Calculated properties

Calculations on LaZnGa3 (I4mm) with PBEsol (remark: doubtful) yield a Drude plasma energy (along c) of 2.982 eV.
Calculations on NbAg2Cu (P4/mmm) with r2SCAN yield a Drude plasma energy (along c) of 5.192 eV, a resistivity times mean free path, ρλ (mean over directions) of 12.99 10⁻¹⁶ Ω m², a resistivity times mean free path, ρλ (in the basal plane) of 14.99 10⁻¹⁶ Ω m² and a resistivity times mean free path, ρλ (along c) of 10.26 10⁻¹⁶ Ω m².
With r2SCAN, we obtain for Ag2CuIn (P4/mmm, tetragonal) (remark: doubtful) a Drude plasma energy (along c) of 8.315 eV.
With r2SCAN, we obtain for Nb2AlC (R-3m, rhombohedral) (remark: doubtful) a Drude plasma energy (along c) of 4.436 eV.
Calculations on Si3C (P-4m2, tetragonal) (+1.6% isotropic strain within the (001) plane) with PBEsol+D3(BJ) (remark: doubtful) yield a Drude plasma energy (along c) of 1.392 eV.
With r2SCAN, we obtain for La2AgGa3 (P3m1, trigonal) (remark: doubtful) a Drude plasma energy (along c) of 1.232 eV and a resistivity times mean free path, ρλ (along c) of 117.7 10⁻¹⁶ Ω m².
With r2SCAN, we obtain for CaAgSi3 (I4mm, tetragonal) (remark: doubtful) a Drude plasma energy (along c) of 2.478 eV and a resistivity times mean free path, ρλ (along c) of 60.96 10⁻¹⁶ Ω m².
With r2SCAN, we obtain for AlB2-type calcium disilicide (remark: doubtful) a Drude plasma energy (along c) of 3.800 eV and a resistivity times mean free path, ρλ (along c) of 23.79 10⁻¹⁶ Ω m².
Calculations on ZrHfN2 (R-3m, rhombohedral) (cell parameters taken from YHfN2) with PBEsol (remark: doubtful: two programs disagree under PBEsol) yield a Drude plasma energy (along c) of 6.736 eV.
Calculations on BaAu2In (R-3m) with r2SCAN (remark: doubtful) yield a Drude plasma energy (along c) of 2.498 eV and a resistivity times mean free path, ρλ (along c) of 46.80 10⁻¹⁶ Ω m².
With PBEsol, we obtain for MgLaCd2 (R-3m, rhombohedral) (cell parameters taken from MgLaAg2) (remark: doubtful) a Drude plasma energy (along c) of 4.723 eV.
With r2SCAN, we obtain for Ti2Mo2Ru (I4/mmm, tetragonal) (remark: doubtful) a Drude plasma energy (along c) of 3.416 eV and a resistivity times mean free path, ρλ (along c) of 25.58 10⁻¹⁶ Ω m².
Calculations on Ta2AuSi (P4/mmm, tetragonal) with PBEsol (remark: doubtful) yield a Drude plasma energy (along c) of 3.881 eV.
With r2SCAN, we obtain for Sc2PC (R-3m, rhombohedral) (remark: doubtful: two programs disagree under PBEsol) a Drude plasma energy (along c) of 1.678 eV and a resistivity times mean free path, ρλ (along c) of 83.82 10⁻¹⁶ Ω m².
Calculations on Ca2La2Ru (P4/mmm) with PBEsol (remark: doubtful) yield a Drude plasma energy (along c) of 2.535 eV and a resistivity times mean free path, ρλ (along c) of 29.79 10⁻¹⁶ Ω m².
With SOGGA, we obtain for Ta2AuAl (I4/mmm, tetragonal) (remark: doubtful) a Drude plasma energy (along c) of 3.907 eV.
With r2SCAN, we obtain for Nb4Rh (R-3m, rhombohedral) (remark: doubtful) a Drude plasma energy (along c) of 5.245 eV.
Calculations on BaZrAg (P4/nmm, tetragonal) with r2SCAN (remark: doubtful) yield a Drude plasma energy (along c) of 1.516 eV.
With PBEsol, we obtain for Ba2CuZnSn2 (P-6m2, hexagonal) (remark: doubtful) a Drude plasma energy (along c) of 0.439 eV and a resistivity times mean free path, ρλ (along c) of 1078 10⁻¹⁶ Ω m².
Calculations on Au3AgCu2 (P4/mmm) (on the lattice of Pd3AgCu2) with r2SCAN (remark: doubtful) yield a Drude plasma energy (along c) of 8.113 eV.
With r2SCAN, we obtain for Hf2NbGa (P4/mmm, tetragonal) (remark: doubtful) a Drude plasma energy (along c) of 3.254 eV and a resistivity times mean free path, ρλ (along c) of 18.44 10⁻¹⁶ Ω m².
With r2SCAN+rVV10, we obtain for delafossite PdCoO2 (under 2.5 GPa) (remark: doubtful) a Drude plasma energy (along c) of 0.248 eV. As measured, PdCoO2 (R-3m) at ambient pressure has a plasma energy of 0.285 eV (single crystal, along c, 295 K, polarized reflectance).
With PBEsol, we obtain for AlZr2Au3 (P4/mmm, tetragonal) (cell parameters taken from MgZr2Au3) (remark: doubtful) a Drude plasma energy (along c) of 4.871 eV.
With PBEsol, we obtain for Mo4Pt (R-3m) (remark: doubtful) a Drude plasma energy (along c) of 5.260 eV.